Formula & Space group & System & Functional & Remark & Result & expt. \\
\hline
YCr4Al8 & I4/mmm & - & PBE & - & largest spin moment on one atom 0.920 μB & - \\
orthorhombic Mn$_{3}$Ti$_{2}$Si$_{3}$ & Ima2, No. 46 & - & PBE & - & largest spin moment on one atom 1.800 μB & - \\
monoclinic Co$_{2}$SiWO$_{7}$ & Cm, No. 8 & - & PBEsol & - & largest spin moment on one atom 2.493 μB & - \\
Na2Li2CrO4 & Cmcm & - & PBE+U & - & largest spin moment on one atom 1.990 μB & - \\
Bi2Fe4O9 & P21/c & - & PBE+U & - & largest spin moment on one atom 4.290 μB & Bi2Fe4O9 (Pbam): ordered moment 3.52 μB (single crystal, for Fe, 15 K, single-crystal neutron diffraction) \\
cubic NaMnH$_{3}$ & Pm$\bar{3}$m, No. 221 & - & PW91 & not the ground state & largest spin moment on one atom 3.773 μB & - \\
monoclinic Rb$_{2}$TaVO$_{6}$ & C2/m, No. 12 & - & r2SCAN & - & largest spin moment on one atom 0.000 μB & - \\
antiperovskite Mn3PdN & Pm-3m & spins ferromagnetic & HSE06 & - & largest spin moment on one atom 3.918 μB & - \\
rhombohedral MnSnCl$_{6}$ & R3, No. 146 & +2% (0001) biaxial strain & r2SCAN & - & largest spin moment on one atom 4.414 μB & - \\
orthorhombic Cr$_{2}$OSI$_{2}$ & Pmm2, No. 25 & P = 2 GPa & rev-vdW-DF2 & - & largest spin moment on one atom 2.941 μB & - \\
rutile cobalt difluoride & - & - & LDA & - & largest spin moment on one atom 2.643 μB & ordered moment 2.57 μB (for Co, at a low temperature) \\
rhombohedral Cr$_{2}$Se$_{3}$ (dichromium triselenide) & R$\bar{3}$, No. 148 & - & HSE06 & - & largest spin moment on one atom 3.055 μB & ordered moment 2.6 μB (for Cr, 6.5 K, quoted from the magnetic structure study of Adachi et al.) \\
orthorhombic Rb$_{4}$CdMn$_{3}$F$_{12}$ & Cmmm, No. 65 & - & r2SCAN & - & largest spin moment on one atom 4.620 μB & - \\
NaMnO2 & P-1 & -0.5% uniaxial strain along [001] & PBE & - & largest spin moment on one atom 3.061 μB; energy relative to the unstrained cell 0.125 meV/atom; uniaxial stress, positive in tension -0.745 GPa & unstrained NaMnO2 (P-1): ordered moment 2.92 μB (for Mn, neutron powder diffraction) \\
monoclinic Bi$_{2}$Cr$_{3}$SbO$_{9}$ & C2/m, No. 12 & - & r2SCAN & - & largest spin moment on one atom 2.820 μB & - \\
hexagonal MoVS$_{2}$Se$_{2}$ & P$\bar{6}$m2, No. 187 & - & r2SCAN+rVV10 & - & largest spin moment on one atom 1.076 μB & - \\